Calculated properties

According to PBE+D3(BJ), ordered Ge0.5Si0.5P (P3m1, No. 156) (remark: without LO-TO splitting) has a highest zone-center phonon frequency of 523 cm⁻¹. At the GW (G0W0@PBE) level, cubic barium tin oxide (uniaxial strain ∥ [111]: +1%) shows a computed smallest direct gap of 2.477 eV. In experiments on unstrained BaSnO3 (cubic perovskite, Pm-3m), the smallest direct gap is 3.1 eV (single crystal, optical transmission). According to PBE+D3, GaAl3O6 (R3) (-1.2% biaxial strain in the (0001) plane) (remark: doubtful) has a hole mass (harmonic mean over directions) of 1.826 m_e. According to PW91, GaCuOS (P3m1, No. 156) has a density of states within about 0.2 eV of the Fermi level of 0.308 states/eV per atom. At the HSE06@PBE level, AlAsO4 (I-4) shows a computed band gap of 6.2 eV. At the GGA-PBEsol level, CoCu (P-6m2) (+2.25% biaxial strain in the (10-10) plane) shows a volume of 11 Å³ per atom. According to GW (G0W0@PBEsol), α-germanium monoselenide (Pnma, No. 62) has a computed smallest direct gap of 1.176 eV. When GeSe (Pnma) is measured, the smallest direct gap is 1.15 eV (single crystal, room-temperature absorption). At the GGA-PBE level, Rb2PbMgBr6 (P4/mmm) (at 1.5 GPa) shows a volume of 35 Å³ per atom.